First-principles data

O5Pb3Ti (#4); G₀W₀@r2SCAN (with r2SCAN's spin-orbit coupling added); theoretical least direct gap by G0W0 with spin-orbit coupling 4.00 eV; theoretical excess of the least direct gap over the band gap by G0W0 with spin-orbit coupling 0.24 eV
Gd2Mo2O7 (#227); DFT (r2SCAN) (remark: the magnetic order is undecided); largest atomic moment 6.85 μB; magnetisation 1.51 T; size of the spin polarisation at Fermi level 100 %; lead of parallel spins over the best other order 0.0 meV per magnetic atom; vs expt.: ordered moment 5.7 μB (pyrochlore, for Gd, saturation value, neutron diffraction), saturation moment per atom 1.436 μB (cubic pyrochlore, powder, 2.5 K, magnetisation)
Ti6Ga2N (P4/mmm); r2SCAN+DMFT at 600 K with a fixed double counting, paramagnetic; paramagnet's gap by DMFT 0.0 eV; mass enhancement by DMFT 1.27; electronic heat capacity coefficient γ by DMFT, per formula unit 30.0 mJ/(mol K²); largest instantaneous local moment along one axis by DMFT 1.62 μB; paramagnet's largest lasting local moment along one axis by DMFT 0.27 μB
Li4NbO12Te2Zr(11-1) slab (#1); DFT (r2SCAN) (remark: perhaps lowered by a distortion); surface energy 0.72 J/m2
Co3Sn2 (Pnma); DFT (r2SCAN); formation energy 0.10 eV/atom; vs expt.: Co3Sn2 (NiAs type, P63/mmc): formation enthalpy -56.4 kJ/mol (298 K)
Ga2MgN4Si (#121); DFT (r2SCAN); density 4.70 g/cm³; energy above competing phases 29 meV/atom; cohesive energy 4.88 eV/atom
Fe3Al2Si4 (Cmcm); DFT (r2SCAN); shear modulus 125 GPa; Young's modulus 308 GPa
calcio-olivine (dicalcium silicate); the RPA on formation and cohesion (on r2SCAN's orbitals); cohesive energy by the RPA 5.84 eV per atom; formation energy by the RPA -3.35 eV per atom; vs expt.: formation enthalpy -539 kcal/mol (γ, single crystal, 298 K)
Co2Sc3Si3 (#63); DFT (r2SCAN) (remark: the magnetic order is undecided); largest atomic moment 0.85 μB; magnetisation 0.00 T; size of the spin polarisation at Fermi level 0.00 %; lead of parallel spins over the best other order -4 meV per magnetic atom
AlNaO3Rb2 (#12); r2SCAN+rVV10; net magnetic moment 0.00 μB/atom
H6Na2Ta (#189); the RPA on the volume (on PBEsol's orbitals); volume by the RPA 9.23 Å³ per atom
PtSiTa (#62); the RPA on formation and cohesion (on r2SCAN's orbitals); cohesive energy by the RPA 6.74 eV per atom; formation energy by the RPA -0.706 eV per atom